Calculated properties

Compound; Symmetry; Functional; Result; measured
AgC4N3; R-3c; r2SCAN; static relative permittivity 5.6; -
scheelite-type NaBiMo2O8; I-4, tetragonal; r2SCAN+rVV10; static relative permittivity 36.0; Na0.5Bi0.5MoO4 (tetragonal scheelite, I41/a): static permittivity 34.4 (ceramic, microwave dielectric measurement)
Hg5As2I4; I-4, tetragonal; r2SCAN+rVV10; "electron density-of-states effective mass 0.13 m0; smallest principal value of the conduction-band effective mass tensor 0.14 m0; electron effective mass in the heaviest direction 0.14 m0; CB to CB+1 separation ΔE at the CBM k-point 1.82 eV; hole density-of-states effective mass 2.82 m0; m_h* along the lightest direction 1.46 m0"; -
KTlF2; P4mm, tetragonal; r2SCAN; "ρ 5.73 g/cm^3; E_hull (compound itself excluded from the hull) 33 meV/atom; crystal binding energy relative to isolated atoms 3.55 eV atom⁻¹"; -